{"formula": "Bi₂S₂BrCl", "sg": "No. 156", "xc": "r2SCAN+D4", "CBM effective mass [m_e]": 0.50}
{"formula": "TlAs", "sg": "No. 166", "xc": "anisotropic Eliashberg theory in PBEsol", "superconducting transition temperature from anisotropic Eliashberg theory [K]": 3.5}
{"formula": "Li₃NdBi₂", "sg": "No. 164", "observed": "volume 23.26 Å³/atom (200 K, diffraction)", "xc": "r2SCAN+rVV10", "atomic volume [Å³/atom]": 23.4}
{"formula": "ErMoC2", "sg": "Pnma", "xc": "r²SCAN", "r2SCAN logarithmically averaged phonon energy ħω_log [meV]": 34.1, "London magnetic penetration depth of the defect-free crystal from r2SCAN [nm]": 73, "intrinsic coherence length ξ0 from r²SCAN [nm]": 125, "r2SCAN superconducting gap anisotropy on the Fermi surface [%]": 30, "r2SCAN-calculated λ × mean-squared phonon energy [meV²]": 1159, "Jd (clean limit) [MA/cm²]": 15}
{"formula": "KTaN₂", "sg": "No. 166", "xc": "r2SCAN+rVV10", "D_calc [g cm⁻³]": 7.61, "energy relative to the most stable decomposition products [meV/atom]": 59, "E_coh per atom [eV atom⁻¹]": 5.79}
{"formula": "umangite (Cu₃Se₂)", "xc": "r²SCAN", "remark": "the magnetic order is undecided", "magnetic moment [μ_B/atom]": 0.11}
{"formula": "Hf₂BeSi", "sg": "No. 31", "xc": "r²SCAN", "D_calc [g cm⁻³]": 10.09, "energy relative to the most stable decomposition products [meV/atom]": -10, "E_coh per atom [eV atom⁻¹]": 5.99, "total DOS at the Fermi energy [per eV per atom]": 0.44}
{"formula": "CrSBr (chromium thiobromide)", "sg": "No. 109", "xc": "r2SCAN+rVV10, averaged at 300 K", "avg. mh* [m_e]": 2.69}
{"formula": "NaAlF₄ (sodium aluminum tetrafluoride)", "sg": "No. 62", "xc": "a learned potential, harmonic, on a structure that the potential relaxed and DFT didn't", "lowest Γ-point optical phonon frequency from a machine-learned potential (negative if imaginary) [cm^-1]": 52, "highest Γ-point phonon frequency without LO-TO splitting (machine-learning potential) [cm^-1]": 755, "MLIP-predicted frequency of the softest cell-doubling mode (negative for an unstable mode) [cm^-1]": 12, "most negative phonon frequency (MLIP, 0 if no imaginary modes) [cm^-1]": 0, "highest phonon frequency from a machine-learned interatomic potential [cm^-1]": 801, "average phonon frequency from a machine-learning interatomic potential [cm^-1]": 330}
{"formula": "NiPdSb₂", "sg": "No. 164", "case": "element: Sb", "xc": "r2SCAN+rVV10, harmonic", "single-axis r.m.s. atomic displacement √⟨u²⟩ of Sb at T = 298 K (r2SCAN with van der Waals correction) [Å]": 0.078}
{"formula": "Nb6HgIn", "sg": "I4/mmm", "xc": "r²SCAN", "atomic volume [Å³/atom]": 18.7}
{"formula": "KNdBi₆", "sg": "No. 225", "xc": "r2SCAN+rVV10", "E_form [eV atom⁻¹]": -0.36}
{"formula": "Li2CdGe", "sg": "F-43m", "case": "(100) surface", "xc": "r²SCAN", "work function [eV]": 2.91}
{"formula": "ThGeH", "sg": "No. 63", "xc": "r²SCAN", "E_form [eV atom⁻¹]": -0.71}
{"formula": "KSbI₄", "sg": "No. 12", "xc": "a calculation of effective masses (r2SCAN on HSE06+D3's structure, without spin-orbit coupling)", "smallest principal effective mass of holes [m_e]": 0.33, "mh* along the heaviest direction [m_e]": 2.86, "energy separation to the next band at the valence band maximum [eV]": 0.62, "minimum CB to CB+1 separation ΔE_min around the CBM [eV]": 0.29, "smallest energy separation to the next band among states near the valence band maximum [eV]": 0.40, "splitting between the spin-up and spin-down conduction band minima [eV]": 0.00}
{"formula": "Li₇BiO₆", "sg": "No. 160", "xc": "r²SCAN", "CBM effective mass [m_e]": 0.55}